{"formula": "Sn4Ti6Hf", "sg": "R-3m", "xc": "PET-OMat-S (machine-learned potential)", "bulk modulus [GPa]": 108}
{"formula": "scheelite-type barium tungstate", "xc": "DFT-PBEsol", "bulk modulus [GPa]": 63, "measured": "bulk modulus 52 GPa (scheelite, 300 K, powder x-ray diffraction under pressure)"}
{"formula": "Ag2Au3", "sg": "I4/mmm", "xc": "DFT-PBEsol", "bulk modulus [GPa]": 153}
{"formula": "BaIrNiCu", "sg": "R3m", "xc": "MACE-MPA-0 (machine-learned potential)", "bulk modulus [GPa]": 78}
{"formula": "InRhGd4", "sg": "F-43m", "xc": "MACE-MPA-0 (machine-learned potential)", "bulk modulus [GPa]": 59}
{"formula": "Rb2AsOF5", "sg": "I4mm", "xc": "DFT-PBEsol", "bulk modulus [GPa]": 18}
{"formula": "AlGa3P2NAs", "sg": "Pm", "xc": "DFT-PBEsol", "bulk modulus [GPa]": 91}
{"formula": "Si13C", "sg": "Imm2", "xc": "MACE-MPA-0 (machine-learned potential)", "bulk modulus [GPa]": 78}